Q: What does HLE16 give for KMnVF6 (P312) (biaxially strained by -2% in the (0001) plane)?
A: The net magnetic moment is 0.8 μB/atom.

Experiment gives CO2 (Pa-3) a volume of 14.82 Å³/atom (150 K, diffraction).
Q: What does DFT (LDA) give for CO2 (P42/mnm)?
A: The volume is 12 Å³/atom.